Computed values

compound & space group & method & result & experiment \\
\hline
orthorhombic Ra$_2$MnIF$_5$ & Immm & hybrid DFT (HSE06) & calculated lowest direct bandgap 5.31 eV; density 6.22 g/cc & - \\
monoclinic Hg$_2$WO$_4$ & C2/c & r2SCAN+D4 & magnetic moment 0.00 μ_B/atom & - \\
hexagonal WSe$_2$ & P$\bar{6}$m2 & hybrid DFT (HSE06) & calculated lowest direct bandgap 2.01 eV & WSe2 (P63/mmc): smallest direct gap = 1.62 eV (300 K, piezoreflectance) \\
monoclinic Ra$_2$BiPaO$_6$ & C2/m & hybrid DFT (HSE06) & calculated E$_{gap}$ 4.00 eV & - \\